Simulation summary

formula & symmetry & case & theory & remark & result & experiment \\
\hline
3C-SiC & F-43m & (110) surface, 20.0 Å film, hydrogen-capped & AM05 & - & electron affinity 3.54 eV & - \\
Mg₃F₂Br₄ & I4/mmm, no. 139 & (1 0 0) surface, 11.8 Å thick layer & GGA-PBE & - & surface energy 0.12 J/m² & - \\
Hg₃BiSbS₂Cl₈ & Cm, no. 8 & - & PBEsol+D3(BJ) & doubtful: it includes the strain energy of another functional's geometry & energy of mixing from Hg3Bi2S2Cl8 and Hg3Sb2S2Cl8 in the C2/m structure -0.083 meV/atom & - \\
orthorhombic indium monosulfide & Pnnm, no. 58 & - & PW91 & - & calculated smallest direct gap 1.551 eV & smallest direct gap 2.58 eV (orthorhombic, single crystal, 10 K, optical absorption) \\
Ni₂GeSi & Pmn2₁, no. 31 & (0 1 0) surface, 15.7 Å thick layer & DFT-LDA & - & work function 4.64 eV & - \\
wurtzite gallium arsenide & P6₃mc, no. 186 & (112̄0) surface, 8.1 Å thick layer & RPBE & - & ionization potential 5.03 eV & GaAs (F-43m): ionisation energy 5.5 eV (photoemission threshold) \\
Ti₂WGe₆ & C222, no. 21 & - & GGA-PBEsol & - & volume 15.2 Å³ per atom & - \\
AlNbO₄ (aluminum niobate) & P2₁, no. 4 & (1 0 0) surface, 9.7 Å thick layer & r²SCAN & - & surface energy 1.29 J/m² & - \\
SrF₂ (strontium fluoride) & Pnma, no. 62 & (0 1 0) surface, 3.8 Å thick layer & PET-MAD-S 1.6+D3(BJ) (machine-learned potential) & - & surface energy 0.65 J/m² & SrF2 (fluorite, Fm-3m): surface energy 0.356 J/m² (controlled cleavage) \\
Li₂BaGa₂ & I4/mmm, no. 139 & - & GGA-PBEsol & - & density of states within about 0.2 eV of the Fermi level 0.396 states/eV per atom & - \\
W₂HfTiO₈ & Cmm2, no. 35 & - & PET-OMat-S (machine-learned potential) & doubtful: it relaxed to a cell whose proportions differ from the given one's by over 8% & volume 12.1 Å³ per atom & - \\
In₄AlP₂As₃ & I4̄m2, no. 119 & (1 0 0) surface, 8.4 Å thick layer & GGA-PBEsol & - & ionization potential 5.09 eV & - \\
KCl (potassium chloride) & - & (0 0 1) surface, 12.5 Å thick layer & PBE0@PBE & - & electron affinity 0.63 eV & KCl (Fm-3m): electron affinity 0.6 eV (published photoelectric threshold minus luminescence-excitation gap) \\
cubic cadmium sulfide & F4̄3m, no. 216 & - & GGA-PBEsol & - & lattice constant a 5.824 Å; density 4.857 g/cm³; mean distance to the nearest neighbour 2.522 Å; mean distance from Cd to its 4 nearest neighbours 2.522 Å & a = 5.82 Å (cubic, X-ray diffraction), density 4.82 g/cm³ (cubic) \\
CdMgSSe & P3m1, no. 156 & - & HSE06@PBE & - & calculated smallest direct gap 2.651 eV & - \\
Pb₃CdSn₂TeSe₅ & Cmmm, no. 65 & - & GGA-PBEsol & - & mean distance from Se to its 6 nearest neighbours 3.019 Å & - \\
monoclinic hafnium oxide & - & (0 1 0) surface, 10.3 Å thick layer & LAK & - & electron affinity 1.88 eV & HfO2 (phase not stated): electron affinity 2.7 eV \\
CoCuAl2 & Pmn21 & (100) surface, 4.1 Å film & DFT-LDA & - & work function 4.60 eV & - \\
InGa3Al2N6 & P3m1 & neutral H interstitial, 36-atom cell & GGA-PBE & - & largest shift of a host atom 0.278 Å & - \\
GaAl₃B₂N₆ & Cm, no. 8 & lead substituting for aluminum (Pb_{Al}) (site 3 of 3), on 1 of 9 sublattice sites & GGA-PBEsol & - & net spin moment of the cell 0.999 μB; largest spin moment on one atom 0.195 μB & - \\
Hg2SeTe & P3m1 & (11-20) surface, 9.1 Å film & GGA-PBE & - & mean distance to the nearest neighbour 2.699 Å; distance between the film's outermost nuclei 7.584 Å; shortest distance between two atoms 2.638 Å & - \\
PtNiO₄ & C2/m, no. 12 & - & vdW-DF-C09 & - & calculated band gap 0.42 eV & - \\
Ag2GaSn & P-6m2 & (11-20) surface, 4.8 Å film & GGA-PBEsol & - & density of states within about 0.2 eV of the Fermi level 0.439 states/eV per atom & - \\
Mg6SbP2As & C2/m & - & GGA-PBEsol & - & density of states within about 0.4 eV of the Fermi level 0.129 states/eV per atom & - \\
1T-HfS2 & P-3m1 & sheet, 2 layers & HSE06@PBE & - & electron affinity 4.82 eV & - \\
CdPb₃Sn₂S₆ & Pm, no. 6 & - & GGA-PBE & - & formation energy -0.49 eV per atom & - \\
HfSeTe & P3m1, no. 156 & 2D sheet, 1 monolayer & rSCAN & doubtful: it includes the strain energy of another functional's geometry & formation energy -1.25 eV per atom & - \\
Pt3PdGeSi3 & Pm & neutral Pt-on-Pd antisite, 32-atom cell, from the pure elements & GGA-PBEsol & - & formation energy -0.15 eV & - \\
Sn₂GeSi & P3m1, no. 156 & gallium substituting for silicon (Ga_{Si}) (next to 1 Si and 3 Sn), 25% Ga doping & GGA-PBEsol & - & density of states within about 0.4 eV of the Fermi level 0.188 states/eV per atom & - \\
AuSn₂ & I4/mmm, no. 139 & (0 0 1) surface, 19.4 Å thick layer & WC & - & density of states within about 0.2 eV of the Fermi level 0.383 states/eV per atom & - \\
Sc3AlInN5 & Cm & - & r²SCAN & - & density 5.181 g/cm³; mean distance to the nearest neighbour 2.168 Å; lattice constant a 10.39 Å; lattice constant b 3.164 Å; lattice constant c 7.749 Å; β of the conventional cell 119.3 ° & - \\
MnZn4Se5 & R3m & (11-20) surface, 8.2 Å film & r²SCAN & - & electron affinity 3.84 eV & - \\